- CaCd2ZnSe4 (R3m, #160): SCAN+rVV10 heat of formation -0.96 eV atom⁻¹
- ZrSn2S4Se2 (Cm, #8), +1.5% biaxial strain parallel to (010), zero out-of-plane strain: r2SCAN+D3(BJ) average nearest-neighbour interatomic distance 2.586 angstrom, shortest Se–X distance (X in the first shell) 2.654 angstrom, maximum first-shell Se–neighbour separation r_max 2.829 angstrom
- BaCdPt2Al (I-4m2, #119): r²SCAN (remark: without LO-TO splitting) top zone-centre optical mode 215 cm⁻¹
- InS (R-3m, #166), shear strain of +1.5% between the [11-20] and [0001] directions: r2SCANh calculated minimum direct band gap 1.808 eV [expt.: unstrained InS (orthorhombic, Pnnm): smallest direct gap = 2.58 eV (single crystal, 10 K, optical absorption)]
- CuAu-ordered CuGaS2: GGA-PBEsol m_e* 0.12 m0 [expt.: CuGaS2 (I-42d): electron mass = 0.13 m_e (phase-shift-difference)]
- VTa2B2 (P4/mbm, #127): r²SCAN calculated density 12.41 g/cc, average nearest-neighbour interatomic distance 2.192 angstrom, lattice parameter a 5.994 angstrom, cell parameter along the c axis 3.235 angstrom, mean Ta-site bond distance (CN = 6) 2.410 angstrom
- Cd3Zn2STe4 (Cm, #8): GGA-PBEsol directional harmonic mean hole mass ⟨1/m_h*⟩⁻¹ 0.167 m0
- SiAsH (P3m1, #156): r2SCAN+rVV10 calculated E_g 2.24 eV
- LiNb3O8 (Cm, #8): r²SCAN calculated E_g 2.77 eV [expt.: LiNb3O8 (P21/c): band gap = 3.71 eV (powder, diffuse reflectance)]
- LiBiOSe (P4/nmm, #129), -2.25% biaxial strain parallel to (001): M06 calculated E_g 3.19 eV
- Ag2NbAsO6 (P-1, #2): SevenNet-l3i5 (machine-learned potential) (remark: without LO-TO splitting) top zone-centre optical mode 861 cm⁻¹
- ZrRuCoSi2 (I-4m2, #119): r²SCAN ab-plane electron-phonon resistivity at 300 K 24.29 μΩ cm, c-axis ρ_e-ph at 300 K 11.32 μΩ cm, electron-phonon coupling parameter 0.280, electronic mean free path at T = 300 K 8.279 nm
- Na2CdZnF6 (Fm-3m, #225): HSE calculated minimum direct band gap 4.945 eV
- CaCu2Au3 (P6/mmm, #191): PET-OMAD-S (machine-learned potential) bulk modulus B_0 113 GPa
- Ta7Mo (Cmmm, #65), -1.6% biaxial strain parallel to (010): vdW-DF2 DOS near E_F (about ±0.2 eV) 1.179 states/eV per atom
- CaBe (Pmma, #51): r²SCAN DOS near E_F (about ±0.4 eV) 0.692 states/eV per atom
- Au4ZrS4 (I-42m, #121): HSE12s atomic volume 22.8 Å3/atom
- IrRhAl2 (Cmme, #67): GGA-PBEsol atomic volume 13.8 Å3/atom
- SnPbGe4S2Te4 (Cm, #8), +3% biaxial strain parallel to (001), zero out-of-plane strain: HSE average nearest-neighbour interatomic distance 2.785 angstrom, shortest Sn–X distance (X in the first shell) 2.639 angstrom, maximum first-shell Sn–neighbour separation r_max 2.731 angstrom
- CsRbNa2Cd2O4 (Cm, #8): r²SCAN mean nearest-neighbour distance of Cs 2.786 angstrom, mean nearest-neighbour distance of Rb 2.802 angstrom
- InGa2BAs2P2 (Cm, #8): LDA (remark: doubtful: the gap is so narrow that the bands may be inverted) m_e* 0.08 m0
- MgGeO2 (P63mc, #186): r2SCAN+rVV10 calculated density 3.913 g/cc, average nearest-neighbour interatomic distance 1.983 angstrom, lattice parameter a 3.233 angstrom, cell parameter along the c axis 12.09 angstrom, first-shell ⟨d⟩ at the O site 2.004 angstrom
- D022 VAl3: GGA-PBEsol atomic volume 14.4 Å3/atom
- dehydroxylated pyrophyllite (Al2Si4O11) (P-1): rVV10 heat of formation -2.95 eV atom⁻¹
- ZrIr2Ga (I4/mmm): HSE heat of formation -0.96 eV atom⁻¹
- MnSb2 (I4/mcm): GGA-PBEsol lowest optical phonon frequency at Γ (imaginary shown as negative) 91.41 cm⁻¹
- ordered Mo0.5W0.5Al2 (Cmmm, #65): r2SCAN+SOC atomic volume 15.2 Å3/atom
- CsCo2P2 (I4/mmm, #139), -1.6% axial strain in the [001] direction: revTPSS DOS near E_F (about ±0.2 eV) 0.501 states/eV per atom
- Mg2EuAs2 (P-3m1), -0.5% biaxial strain in the (0001) plane: r²SCAN net spin moment 1.40 μB per atom
- KLaHf2O6 (P4/mmm, #123): SevenNet-0 (machine-learned potential) heat of formation -3.33 eV atom⁻¹
- As2SSe2 (R-3m, #166), -2.25% biaxial strain parallel to (0001), zero out-of-plane strain: HSE06+D3(BJ) calculated minimum direct band gap 0.762 eV
- Na5Al2 (R-3m, #166): LDA atomic volume 25.3 Å3/atom